Compound  Symmetry  Theory  Remark  Result  measured
brucite Mg(OH)2  P-3m1  SCAN  -  volume 7.9 Å³ per atom  volume 8.15 Å³/atom (diffraction)
aluminum nitride (AlN)  -  HSE06+D3  without LO-TO splitting  highest zone-center phonon 763 cm⁻¹  AlN (F-43m): highest zone-centre phonon 646 cm⁻¹ (film, infrared spectroscopic ellipsometry)
zinc-blende AlP  No. 216  BLYP  -  volume 21.5 Å³ per atom  -
Cs2W3O9(TeO3)  No. 173  optB88-vdW  -  lattice constant a 7.383 Å; lattice constant c 12.400 Å  a = 7.328, c = 12.408 Å (296 K, diffraction)